GdV2O4 in Pnma | a learned potential, on slabs that it relaxed and DFT didn't | mean surface energy of the equilibrium shape, from slabs that a learned potential relaxed and DFT didn't: 1.79 J/m² | share of the equilibrium shape on its main form of face, from slabs that a learned potential relaxed and DFT didn't: 21 % | flatness of the equilibrium shape, from slabs that a learned potential relaxed and DFT didn't: 1.09 | elongation of the equilibrium shape, from slabs that a learned potential relaxed and DFT didn't: 1 | sphericity of the equilibrium shape, from slabs that a learned potential relaxed and DFT didn't: 0.963
TaSn2(111) surface in Fddd | r2SCAN | surface energy: 1.22 J/m2
Mg16Pt48B8O in Imm2, no spin | r2SCAN | volume: 14.7 Å³/atom
wurtzite zinc sulfide in P63mc | r²SCAN+rVV10 | bulk modulus: 81 GPa; vs expt.: bulk modulus 76 GPa (single crystal)